tin silicide (SnSi₃) (P4̄m2, no. 115), +2% equibiaxial strain in (110) by GW (G0W0@PBE) -> theoretical min. direct gap 0.788 eV
cadmium zinc telluride (CdZnTe₂) (P4̄m2, no. 115), -0.5% strain applied along the [100] axis by bond-order (force field) -> E_strain 0.129 meV/atom, stress along the uniaxial loading direction (positive for tension) -0.293 GPa
ZrHfGe₂O₈ (Pm, no. 6) by DFT-PBEsol -> E_form -2.59 eV per atom
In-Sn compound InSn (Pm3̄m, no. 221) by DFT (r2SCAN) (remark: doubtful: it includes the strain energy of another functional's geometry) -> E_form 0.14 eV per atom
Zr₂SnCGe₂ (P3m1, no. 156) by PET-OMat-S (machine-learned potential) (remark: doubtful: it includes the strain energy of another functional's geometry) -> E_form 0.18 eV per atom
Ga₄TeSe₂S, two-dimensional crystal by GLLB-SC -> theoretical bandgap 2.41 eV
orthorhombic calcium titanate by SevenNet-l3i5 (machine-learned potential) -> atomic volume 11.5 Å³ per atom; vs observed: volume 11.17 Å³/atom (298 K, diffraction)
bunsenite (nickel oxide) by WC (remark: not the ground state; doubtful) -> DOS near EF (about ±0.2 eV) 0.632 states/eV per atom, ⟨vF⟩ 3.044 10⁵ m/s, maximum site-projected spin moment 1.389 Bohr magnetons; vs observed: ordered moment 1.94 μB (for Ni, at 2 K, by neutron diffraction, on a powder)
SnSi₄C₃Ge₂ (P3m1, no. 156), at 2.5 GPa by GFN1-xTB (tight binding) -> theoretical bandgap 0.00 eV
Li-Sc-Ta-Ir compound Li₂ScTaIr₄ (R3̄m, no. 166) by MACE-MPA-0 (machine-learned potential) -> bulk modulus B 179 GPa
magnesium cadmium aluminum oxide (MgCdAl₄O₈) (F4̄3m, no. 216) by DFT-PBEsol -> atomic volume 10.1 Å³ per atom
IrSr₂O₂S₂ (I4/mmm, no. 139) by DFT-PBE (remark: doubtful: it includes the strain energy of another functional's geometry) -> E_form -1.50 eV per atom
tin dioxide (P3₂21, no. 154) by LDA+U (remark: doubtful) -> harmonic mean of the directional hole effective masses 4.325 m₀
PdNi3Si4 (Pm), -1% biaxial strain in the (100) plane by DFT-PBE -> atomic volume 12.9 Å³ per atom
In2AlGaO6 (R3), +1.6% biaxial strain in the (0001) plane by DFT-PBEsol -> E_strain 6.777 meV/atom, ⟨σ∥⟩ (tension positive) 6.170 GPa
Sc2InGaO6 (R3) by vdW-DF-cx -> atomic volume 11.6 Å³ per atom
SrH₄As₂O₈ (P1̄, no. 2), in the CaH₄As₂O₈ lattice by HSE06@PBE -> theoretical min. direct gap 5.854 eV
rock-salt SiC (Fm-3m) by MACE-MPA-0 (machine-learned potential) (remark: doubtful: it includes the strain energy of another functional's geometry) -> E_form 0.49 eV per atom; vs observed: SiC (phase not stated): formation enthalpy -65.3 kJ/mol, or -0.338 eV/atom (298 K, marked uncertain)
GeSi₂O₆ (C222, no. 21), at 3 GPa by DFT-PBEsol -> lattice constant a 5.105 Å, lattice parameter b 8.928 Å, unit cell dimension c 5.645 Å, ρ 2.902 g cm⁻³, average nearest-neighbor distance ⟨dNN⟩ 1.622 Å
Sc5GaN6 (C2/m) by PET-OMAD-S (machine-learned potential) -> bulk modulus B 194 GPa
Rh-Cu-Al compound RhCuAl (Fmmm, no. 69) by MACE-MPA-0 (machine-learned potential) -> E_form -0.21 eV per atom
B3NPAs (P3m1) by TPSS (remark: doubtful: it includes the strain energy of another functional's geometry) -> E_form -0.03 eV per atom
lead titanium hafnium oxide (Pb₂TiHfO₆) (Pmm2, no. 25) by optB88-vdW (remark: doubtful) -> electron band mass 1.10 m₀
tantalum tungsten telluride (TaWTe₄) (P6̄m2, no. 187) by rev-vdW-DF2 -> ρ 9.251 g cm⁻³, average nearest-neighbor distance ⟨dNN⟩ 2.770 Å, lattice constant a 3.604 Å, unit cell dimension c 13.96 Å, average of the 3 shortest interatomic distances from the Te site 2.770 Å
ZrSiC₂ (P6₃mc, no. 186) by DFT-PBEsol -> electron band mass 0.21 m₀
AlB₂N₂P (P3m1, no. 156) by DFT-PBEsol -> minimum optical phonon frequency ω_min at the Γ point (imaginary modes negative) 197.2 cm⁻¹
ZrSnSe₂Te₂, two-dimensional crystal, +1.2% in-plane biaxial strain by MS2 (remark: doubtful) -> DOS near EF (about ±0.2 eV) 0.173 states/eV per atom
Ge₂STe (Pm, no. 6), [001]–[010] shear strain: +4.5% by DFT-PBEsol (remark: without LO-TO splitting) -> ω_max(Γ) 245 cm⁻¹
H2TiTeO6 (R-3) by DFT (r2SCAN) -> E_form -1.51 eV per atom
In5P4Sb (I-4m2), -2% uniaxial strain along [100] by revPBE+D3(BJ) -> theoretical bandgap 0.16 eV
MgF2 (Pa-3), at 5 GPa by DFT (r2SCAN) -> theoretical bandgap 8.32 eV; vs observed: MgF2 (P42/mnm) at ambient pressure: band gap 12.2 eV
magnesium cadmium chloride (MgCdCl₄), two-dimensional crystal by DFT (r2SCAN) -> IP 8.27 eV